First-principles data

Crystal  Symmetry  System  Method  Remark  Result  lab value
Rb2AgRhH6  P-3m1  -3% (0001) biaxial strain  r2SCAN meta-GGA  -  average volume per atom 15.4 Å³ per atom  -
GaAl2BP4  Pmm2  -  PET-OMat-S (machine-learned potential)  -  heat of formation -0.39 eV/atom  -
Ge3Se2Te  C2/c  -  PBEsol0  -  calculated electronic band gap 0.96 eV  -
Cs3KAu4  Pm-3m  -  r²SCAN-L  -  hole conductivity effective mass (directional harmonic mean) 0.600 m0  -
Mg2Ga  P-62m  -  GGA-PBEsol  -  average volume per atom 19.7 Å³ per atom  Mg2Ga (P-62c): volume 20.15 Å³/atom (diffraction)
ZnSiAs2  R3m  +1% (11-20) biaxial strain  HSE12  -  average volume per atom 22.2 Å³ per atom  -
BaSbAsO6  P312  at 16 GPa  GGA-PBEsol  without LO-TO splitting  highest-frequency Γ mode without LO–TO splitting 751 cm⁻¹  -
MgTiRhTl  F-43m  -  DFT-LDA  doubtful  static k value 43.2  -
VPd  Pmma  +1.5% uniaxial strain along [100]  HSE06 hybrid DFT  -  lowest zone-center optical phonon frequency (negative if imaginary) -203.4 cm⁻¹  -
NaHClBr  Cm  -  mTASK  -  electron effective mass m* 1.26 m0  -
MgHg2Zn3O6  P3m1  -  HSE06 hybrid DFT  -  calculated direct gap Eg,dir 0.839 eV; hole conductivity effective mass (directional harmonic mean) 0.936 m0  -
InGaBAlP4  Pm  -  vdW-DF2  -  calculated electronic band gap 0.40 eV  -